First-principles data

Compound	Symmetry	measured	Theory	Remark	ΔE_f [eV/atom]
AlAs₃BIn	Imm2, no. 44	-	PET-OMat-S (machine-learned potential)	-	-0.01
AgPb	Pm3̄m, no. 221	-	PET-OMat-S (machine-learned potential)	-	0.08
Cs₂F₅GaHLi	Cm, no. 8	-	PBEsol	-	-2.43
LaNbO4	P2/c	-	SCAN	doubtful: it includes the strain energy of another functional's geometry	-3.41
GeLi₂O₃	Cmc2₁, no. 36	-	PW91	-	-1.94
pilsenite (Bi₄Te₃)	-	-	PBE+D3	doubtful: it includes the strain energy of another functional's geometry	-0.18
high-temperature clinoenstatite (MgO₃Si)	-	MgO3Si (enstatite (orthorhombic), Pbca): formation enthalpy = -1545.6 kJ/mol (298.15 K)	PBE+D3(BJ)	doubtful: it includes the strain energy of another functional's geometry	-2.82
LuNbSe6	Pm	-	PET-MAD-S 1.6 (machine-learned potential)	doubtful: it includes the strain energy of another functional's geometry	-0.95
AlSe₂Tl	I4/mcm, no. 140	-	PET-OMAD-S (machine-learned potential)	-	-0.71
BN	P6̄m2, no. 187	BN (phase not stated): formation enthalpy = -252 kJ/mol (298 K)	PET-OMat-S (machine-learned potential)	doubtful: it includes the strain energy of another functional's geometry	-1.32
O₄TaY	P2₁, no. 4	O4TaY (M' monoclinic, P2/c): formation enthalpy = -2067 kJ/mol (powder, 298 K, oxide melt solution calorimetry with literature oxide enthalpies)	r²SCAN+rVV10	-	-3.54
ordered In₀.₃₇₅Ga₀.₆₂₅As	Cm, no. 8	-	r²SCAN	-	-0.41
Ba₄HfO₁₂PbZr₂	I4/mmm, no. 139	-	SevenNet-0+D3(BJ) (machine-learned potential)	-	-3.01
Al₅N₂P₃	R3m, no. 160	-	PBE	-	-0.61
Ge₂IrNi	Pmn2₁, no. 31	-	SevenNet-l3i5 (machine-learned potential)	-	-0.35
Si₂TaTi	R3̄m, no. 166	-	PBE	-	-0.27